Calculated properties

compound, space group, case, functional, volume [Å³/atom], measured
trigonal ordered Sn1.5Si1.5Pb, P3m1, -, SCAN+rVV10, 29.8, -
monoclinic In4I2BrCl, Cm, -, WC, 37.6, -
cubic MgNbIrZn, F-43m, -, SevenNet-0 (machine-learned potential), 16.2, -
half-Heusler HfNiPb, -, -, r2SCAN, 19.4, -
orthorhombic VW, Cmmm, -, SevenNet-0 (machine-learned potential), 14.9, -
tetragonal Si4C3Ge, I-42m, -, r2SCAN, 12.5, -
orthorhombic Hg3ZnS2Te2, Pmm2, -, PET-OMat-S+D3(BJ) (machine-learned potential), 28.5, -
cubic TaRu2Ti, Fm-3m, -, PET-OMAD-S (machine-learned potential), 14.8, -
tetragonal LaCuSi3, I4mm, -, vdW-DF2, 19.6, -
cubic Cs2NaCdF6, Fm-3m, "biaxial ε∥ = +2.4%, (001) plane", HSE06, 18.7, -
MnP-type WP, Pnma, -, r2SCAN+SOC, 14.5, volume 14.39 Å³/atom (diffraction)
orthorhombic CaRu2P2, Fmmm, -, PET-OMat-S (machine-learned potential), 16.3, -